We ran HSE06 on the Zr3PtNi2Zn3(10-10) surface (P-62m) (6.0 Å film) and found that its calculated band gap is 0.0 eV.

We ran HSE06 on La3Pt2In3 (P-62m) and found that its calculated band gap is 0.0 eV.

When the Mg4YAg(001) surface (Pmma) (15.3 Å film) is calculated with PBEsol, the calculated band gap is 0.0 eV.

When the Rh2Ga2Ge(10-10) surface (P-3m1) (10.7 Å film) is calculated with PBEsol, the calculated band gap is 0.0 eV.

When the Fe2ZnAl(100) surface (I-4m2) (3.6 Å film) is calculated with vdW-DF2, the calculated band gap is 0.0 eV.

When CdIn4Sb4S (R3m) is calculated with r2SCAN+D3(BJ)-ATM (remark: doubtful: so small a gap may close between the k-points), the calculated band gap is 0.0 eV.

When the HgBiAs(11-20) surface (P3m1) (6.1 Å film) is calculated with r²SCAN, the calculated band gap is 0.7 eV.

We ran HSE06 on La4CoCl5 (C2/m) and found that its calculated band gap is 0.6 eV.

We ran HISS on the (010) face of blossite (Cu2V2O7) (10.2 Å film) (remark: not the ground state) and found that its calculated band gap is 3.6 eV. Experimentally, bulk Cu2V2O7 (Fdd2) has a band gap of 2.13 eV (powder, diffuse reflectance).

When the In3Ga2PAs4(010) surface (Cm) (8.3 Å film) is calculated with LDA, the calculated band gap is 1.1 eV.

We ran LDA on the NbNiGe(100) surface (Pnma) (12.5 Å film) and found that its calculated band gap is 0.0 eV.

We ran HSE06 on the Ag2Cu2TeO6(010) surface (C2/m) (8.8 Å film) (remark: not the ground state) and found that its calculated band gap is 2.1 eV.

We ran HSE06 on the (100) surface of LuInO3 (Pnma) (11.4 Å film) and found that its calculated band gap is 3.2 eV.

We ran r²SCAN on the (110) surface of MgScRhZn (F-43m) (11.3 Å film) and found that its calculated band gap is 0.0 eV.

We ran HISS on the (100) surface of Sc3Se (I-4) (11.0 Å film) and found that its calculated band gap is 0.0 eV.

We ran TM on the YbGa2Al2(100) surface (I4/mmm) (6.2 Å film) (remark: doubtful: the cell isn't fully relaxed; 4f levels left out) and found that its calculated band gap is 0.0 eV.